Simulation summary

Within r2SCAN+rVV10, TlNdTe2 (R-3m) is found to have a formation energy from the elements of -1.25 eV atom⁻¹.

Within r2SCAN+DMFT at 600 K with a fixed double counting, LaCo2As2 (I4/mmm) (double counting: fixed, kelvin: 600) is found to have a magnetic-ion share of the DMFT DOS at the gap edge where that share is smaller (0 if gapless or if a wide band sets the gap) of 0.00 %.

Co7O2(AsO6)(AsO4) (Imma) was studied in r2SCAN+U, where its average volume per atom equals 10.7 A^3/atom.

BaMg2Ge2 (I4/mmm) was studied in r2SCAN meta-GGA, where its average volume per atom equals 24.7 A^3/atom. Experimentally, BaMg2Ge2 (I4/mmm) has a volume of 24.71 Å³/atom (diffraction).

The (10-11) surface of BaCd2Cl6 (P-31m) was studied in r2SCAN+rVV10, where its semi-local DFT electron affinity (EA) equals 3.26 eV and its ionisation energy I at the semilocal level equals 7.90 eV.

the Sc2TaB6 (10-10) surface (P6/mmm) was studied in r2SCAN+rVV10, where its surface energy equals 3.49 J/m².

Within vdW-DF3-opt2, Al(SH)S (Cmc2_1) is found to have a formation energy from the elements of -0.78 eV atom⁻¹.

Pu2Cu7 (Cmcm) was studied in r2SCAN meta-GGA, where its compression modulus equals 109 GPa.